Computed values

formula	space group	system	method	remark	result	lab value
NbO8TaY2	C2	neutral O interstitial (O_{i}), 24-atom supercell	HSE06@PBE	-	calculated widest gap in the density of states around EF 5.333 eV; calculated ε(lowest unoccupied) − ε(highest occupied) 5.333 eV	-
HfTi2VO8	Pm	W substituting for Ti (site 2 of 2), 1 in 4	HSE06	-	calculated widest gap in the density of states around EF 2.146 eV; calculated ε(lowest unoccupied) − ε(highest occupied) 0.258 eV; largest atomic spin magnetic moment 1.392 Bohr magnetons	-
BiSbTe3	-	neutral Sb vacancy in a sheet, 20-atom cell	PBEsol	doubtful: the moment doesn't fit the electron count, so bands are partly filled on this k-mesh	calculated widest gap in the density of states around EF 0.896 eV; calculated ε(lowest unoccupied) − ε(highest occupied) 0.000 eV	-
HfO4Ti	P2_1/m	-	r2SCAN	-	calculated widest gap in the density of states around EF 4.000 eV; calculated ε(lowest unoccupied) − ε(highest occupied) 4.000 eV	HfO4Ti (orthorhombic, Pbcn): optical gap 3.42 eV (film, as deposited, indirect allowed transition, XPS Hf:Ti 0.48:0.52, optical absorption)
GaInSe2	R3m	-	HSE06	-	calculated widest gap in the density of states around EF 1.109 eV; calculated ε(lowest unoccupied) − ε(highest occupied) 1.109 eV	-
SSe2TeW2	P3m1	neutral vacancy on the Se sublattice (V_{Se}) (site 1 of 2), 24-atom supercell	HSE06@PBE	-	calculated widest gap in the density of states around EF 0.884 eV; calculated ε(lowest unoccupied) − ε(highest occupied) 0.884 eV	-
GeSi9	Cm	-	r2SCAN	doubtful: the k-points may have missed a band edge, or a crossing of bands	calculated widest gap in the density of states around EF 0.885 eV; calculated ε(lowest unoccupied) − ε(highest occupied) 0.885 eV	-
InAl5N6	P31m	Sn substituting for Al (site 1 of 2), 1 in 15	rSCAN	-	calculated widest gap in the density of states around EF 3.057 eV; calculated ε(lowest unoccupied) − ε(highest occupied) 0.000 eV	-
thortveitite-type Ge2In2O7	C2/m	-	PBE	-	calculated widest gap in the density of states around EF 1.764 eV; calculated ε(lowest unoccupied) − ε(highest occupied) 1.764 eV	band gap 4.43 eV
high-temperature tetragonal NbO5P	-	neutral vacancy on the P sublattice (V_{P}), 28-atom supercell	HSEsol	-	calculated widest gap in the density of states around EF 1.723 eV; calculated ε(lowest unoccupied) − ε(highest occupied) 1.100 eV; net spin magnetization integrated over the cell 5 Bohr magnetons; largest atomic spin magnetic moment 1.017 Bohr magnetons	-
AsGaInP	P3m1	-	PBE	-	calculated widest gap in the density of states around EF 0.204 eV; calculated ε(lowest unoccupied) − ε(highest occupied) 0.204 eV	-
Zr3Ge3N8	R3	-	HSE06@PBE	-	calculated widest gap in the density of states around EF 3.413 eV; calculated ε(lowest unoccupied) − ε(highest occupied) 3.413 eV	-
AlInP2	P-4m2	Ge atom occupying a P lattice site (Ge_{P}), 6.25% Ge-doped	PBEsol	-	calculated widest gap in the density of states around EF 1.066 eV; calculated ε(lowest unoccupied) − ε(highest occupied) 0.000 eV	Al0.5In0.5P (alloy, F-43m): smallest direct gap 2.69 eV (film, 5 K)
InGa2AlAs4	P1	-	mBJ	-	calculated widest gap in the density of states around EF 1.587 eV; calculated ε(lowest unoccupied) − ε(highest occupied) 1.587 eV	-
MgHgF4	Cmmm	neutral F vacancy (2-fold site), under -0.8% of biaxial strain in the (100) plane ({110} on the underlying tetragonal axes), 24-atom cell	PBE+D3(BJ)	-	calculated widest gap in the density of states around EF 1.723 eV; calculated ε(lowest unoccupied) − ε(highest occupied) 0.000 eV	-
Cu2WP2Cl2	-	Nb substituting for W in a sheet, 1 in 4	PBEsol	doubtful	calculated widest gap in the density of states around EF 0.487 eV	-
cubic perovskite CaO3Sn	Pm-3m	Sr atom occupying a Ca lattice site (Sr_{Ca}), sublattice concentration 1/8	PBE	-	calculated widest gap in the density of states around EF 1.346 eV; calculated ε(lowest unoccupied) − ε(highest occupied) 1.346 eV	undoped CaO3Sn (Pnma): optical gap 4.44 eV (at an unstated temperature)
rosiaite-type O6PbSb2	-	Sn atom occupying a Sb lattice site (Sn_{Sb}), sublattice concentration 1/12	r2SCAN	-	calculated widest gap in the density of states around EF 2.508 eV; calculated ε(lowest unoccupied) − ε(highest occupied) 0.000 eV	undoped O6PbSb2 (P-31m): band gap 3.54 eV (powder, UV-vis diffuse reflectance)
elpasolite AgCl6Cs2In	-	neutral Ag antisite on the Cs site (Ag_{Cs}), 30-atom supercell	HSE06@PBE	-	calculated widest gap in the density of states around EF 2.320 eV; calculated ε(lowest unoccupied) − ε(highest occupied) 2.320 eV	-
O4ScTa	Cmmm	Hf atom occupying a Ta lattice site (Hf_{Ta}), -3% biaxial strain in the (100) plane ({110} in the parent tetragonal cell), 1/4 doping	PBEsol	-	calculated widest gap in the density of states around EF 2.823 eV; calculated ε(lowest unoccupied) − ε(highest occupied) 0.000 eV	-
AlMgO4Sc	R3m	+0.5% biaxial strain in the (0001) plane, indexed on the ordered cell	PBE0	-	calculated widest gap in the density of states around EF 6.585 eV; calculated ε(lowest unoccupied) − ε(highest occupied) 6.585 eV	-
Se7TeW4	P3m1	I atom occupying a Se lattice site (I_{Se}) (site 7 of 7), sublattice concentration 1/21	r2SCAN	-	calculated widest gap in the density of states around EF 0.695 eV; calculated ε(lowest unoccupied) − ε(highest occupied) 0.000 eV	-
BaO3Ti	Amm2	-	PBEsol	-	calculated widest gap in the density of states around EF 2.098 eV; calculated ε(lowest unoccupied) − ε(highest occupied) 2.098 eV	BaO3Ti (perovskite, P4mm): band gap 3.3 eV (approximate)
Mg4SSeTe2	Pm	P atom occupying a Se lattice site (P_{Se}), sublattice concentration 1/4	PBE	-	calculated widest gap in the density of states around EF 1.585 eV; calculated ε(lowest unoccupied) − ε(highest occupied) 0.000 eV	-